Computed values

crystal	space group	case	method	remark	result	experiment
ScGe2SbS5	-	freestanding sheet, parallel bilayer, S-on-S stacking	rVV10	-	binding energy of the two layers 0.242 J/m²	-
Zn2Mg2S3Te	Pmm2, no. 25	-	PET-MAD-S 1.6+D3(BJ) (machine-learned potential)	-	shear modulus (Hill average) 24.02 GPa; Young's modulus (Hill average) 63.66 GPa; highest zone-centre vibration of the computed cell 393.9 cm⁻¹	-
BaGa4	I4/mmm	-	DFT-PBEsol	-	formation energy -0.49 eV/atom	-
Mo2SSe3	P3m1	-	GFN1-xTB (tight binding)	doubtful: it relaxed to a cell whose proportions differ from the given one's by over 8%	mean electron effective mass 0.91 m_e	-
NbSTe	R3m, no. 160	-	PBE+D3(BJ)	doubtful	density of states within about 0.4 eV of the Fermi level 0.767 states/eV per atom	-
CrTiHf2N4	P-3m1, no. 164	(1+1) SL	DFT-r2SCAN	-	density of states within about 0.4 eV of the Fermi level 0.313 states/eV per atom; spin polarisation near the Fermi level 6.94 %; largest spin moment on one atom 2.562 μB	-
HfZrAlAsTe2	P-4m2	2 + 2 superlattice	DFT-PBE	-	volume 21.9 Å³/atom	-
PbCdCs2F6	R-3m, no. 166	(2+2) SL	PET-MAD-S 1.6 (machine-learned potential)	-	formation energy -2.74 eV/atom	-
Cr2S2Se	-	freestanding sheet, two monolayers stacked with a 180° twist, sulfur above chromium	DFT (LDA)	-	net magnetic moment 0.80 μB/atom	-
LiNaSe2	P6_3/mmc, no. 194	-	PBE+D3(BJ)	doubtful: it includes the strain energy of another functional's geometry	formation energy -0.84 eV/atom	-
CdLiB2	P-3m1, no. 164	(4+4) SL	DFT-PBE	-	density of states within about 0.4 eV of the Fermi level 0.181 states/eV per atom	-
RhCo	P4/nmm, no. 129	(4+4) SL	DFT-PBE	-	volume 12.6 Å³/atom	-
TaNbCN	P3m1	2 + 2 superlattice	WC	-	density of states within about 0.4 eV of the Fermi level 0.498 states/eV per atom	-
CoTe2	-	sheet, two layers, parallel, Te over Co	PW91	-	density of states within about 0.2 eV of the Fermi level 0.577 states/eV per atom	-
NiMnFe2B4	Pm, no. 6	(1+1) SL	DFT-PBEsol	-	net magnetic moment 0.40 μB/atom	-
FeSeS	P2/m	1 + 1 superlattice	PBE+U	-	computed band gap 0.63 eV	-
Lu2PBi	R-3m, no. 166	-	DFT-PBEsol	-	lattice constant a 4.010 Å; lattice constant c 20.77 Å; density 10.16 g/cm³; mean distance to the nearest neighbour 2.823 Å; mean distance from Lu to its 6 nearest neighbours 2.898 Å	-
PdPtTe4	P2/m, no. 10	-	DFT-PBEsol	-	mean distance from Te to its 3 nearest neighbours 2.696 Å	-
BiAuBa	P6_3/mmc, no. 194	-	RPBE	-	formation energy -0.83 eV/atom	-
BiCd2Ba2AsF2	P2_1/m, no. 11	(2+2) SL	DFT-PBE	-	formation energy -1.80 eV/atom	-
W2S3Se	P3m1, no. 156	-	PBE+D3(BJ)	-	volume 18.0 Å³/atom	-
SnNi3	Pmmn	-	DFT (LDA)	-	volume 12.2 Å³/atom	SnNi3 (Fm-3m): volume = 13.37 Å³/atom (diffraction)
PdNiGeSi	Pm, no. 6	(1+1) SL	DFT (LDA)	doubtful: it includes the strain energy of another functional's geometry	formation energy -0.47 eV/atom	-
CuNi2Co	P3m1, no. 156	-	EAM (force field)	-	shear modulus (Hill average) 68.13 GPa; Young's modulus (Hill average) 177.4 GPa; elastic constant C11 270.1 GPa; elastic constant C12 127.6 GPa; elastic constant C13 73.67 GPa; elastic constant C33 261.5 GPa	-